Calculated properties

Crystal, Space group, Case, Functional, Remark, Result, observed
DyP5, P2_1/m, at 300 K, DFT (r2SCAN), -, "phononic part of the thermal conductivity 7.6 W/mK; lattice thermal conductivity κ_l in the absence of isotopic disorder 7.6 W/mK; phonon thermal conductivity for a grain size of 100 nm 4.1 W/mK; lattice heat diffusivity 4.4 mm²/s; isochoric heat capacity Cv 1.73 MJ/(m³ K); anharmonic linewidth/frequency (heat-capacity-weighted, %) 0.90", -
ordered W0.5Mo0.5F3, R-3, at 300 K, r²SCAN+U, -, "phononic part of the thermal conductivity 6.8 W/mK; lattice thermal conductivity κ_l in the absence of isotopic disorder 6.8 W/mK; phonon thermal conductivity for a grain size of 100 nm 5.2 W/mK; lattice heat diffusivity 2.8 mm²/s; isochoric heat capacity Cv 2.45 MJ/(m³ K); anharmonic linewidth/frequency (heat-capacity-weighted, %) 3.4", -
K2NaAlO3, Cmme, at 300 K, DFT (r2SCAN), -, "phononic part of the thermal conductivity 3.7 W/mK; lattice thermal conductivity κ_l in the absence of isotopic disorder 3.7 W/mK; phonon thermal conductivity for a grain size of 100 nm 2.9 W/mK; lattice heat diffusivity 1.7 mm²/s; isochoric heat capacity Cv 2.22 MJ/(m³ K); anharmonic linewidth/frequency (heat-capacity-weighted, %) 3.2", -
Ba2GeSe4, Ama2, at 600 K, r²SCAN+rVV10, -, a-axis phonon thermal conductivity κ_ph 0.34 W/mK; lattice thermal conductivity along the b axis 0.31 W/mK; lattice part of the thermal conductivity along c 0.35 W/mK, -
GaSe, P-6m2, at 600 K, r²SCAN+rVV10, -, "phononic part of the thermal conductivity 8.0 W/mK; lattice thermal conductivity κ_l in the absence of isotopic disorder 8.2 W/mK; phonon thermal conductivity for a grain size of 100 nm 4.7 W/mK; lattice heat diffusivity 4.8 mm²/s; isochoric heat capacity Cv 1.66 MJ/(m³ K); anharmonic linewidth/frequency (heat-capacity-weighted, %) 1.7", -
CaMg2Sb2, P-3m1, at 300 K, r²SCAN+rVV10, -, a-axis phonon thermal conductivity κ_ph 6.0 W/mK; lattice thermal conductivity along the b axis 6.0 W/mK; lattice part of the thermal conductivity along c 5.5 W/mK, "thermal conductivity = 4.55 W/(m K) (polycrystal, 295 K, laser flash)"
Ba6TeSe5, C2/m, at 600 K, r²SCAN+rVV10, -, a-axis phonon thermal conductivity κ_ph 2.3 W/mK; lattice thermal conductivity along the b axis 2.2 W/mK; lattice part of the thermal conductivity along c 2.4 W/mK, -
FeInF6, P-31c, at 600 K, r²SCAN+U, -, a-axis phonon thermal conductivity κ_ph 1.9 W/mK; lattice thermal conductivity along the b axis 1.9 W/mK; lattice part of the thermal conductivity along c 3.3 W/mK, -
Ga2GeO5, Pnnm, at 300 K, DFT (r2SCAN), -, a-axis phonon thermal conductivity κ_ph 2.4 W/mK; lattice thermal conductivity along the b axis 3.5 W/mK; lattice part of the thermal conductivity along c 3.6 W/mK, -
CoCrS2, P-4m2, at 300 K, r²SCAN+rVV10, "metallic, and in good metals electrons carry most of the heat; the lattice part leaves out scattering by electrons, so may be too high", "phononic part of the thermal conductivity 23 W/mK; lattice thermal conductivity κ_l in the absence of isotopic disorder 24 W/mK; phonon thermal conductivity for a grain size of 100 nm 11 W/mK; lattice heat diffusivity 11 mm²/s; isochoric heat capacity Cv 2.05 MJ/(m³ K); anharmonic linewidth/frequency (heat-capacity-weighted, %) 1.1", -
Ca2BiNbO6, Cmc21, at 300 K, DFT (r2SCAN), -, a-axis phonon thermal conductivity κ_ph 1.2 W/mK; lattice thermal conductivity along the b axis 0.86 W/mK; lattice part of the thermal conductivity along c 1.6 W/mK, -
KLa2NbO6, C2/m, at 600 K, DFT (r2SCAN), -, a-axis phonon thermal conductivity κ_ph 2.3 W/mK; lattice thermal conductivity along the b axis 2.6 W/mK; lattice part of the thermal conductivity along c 1.9 W/mK, -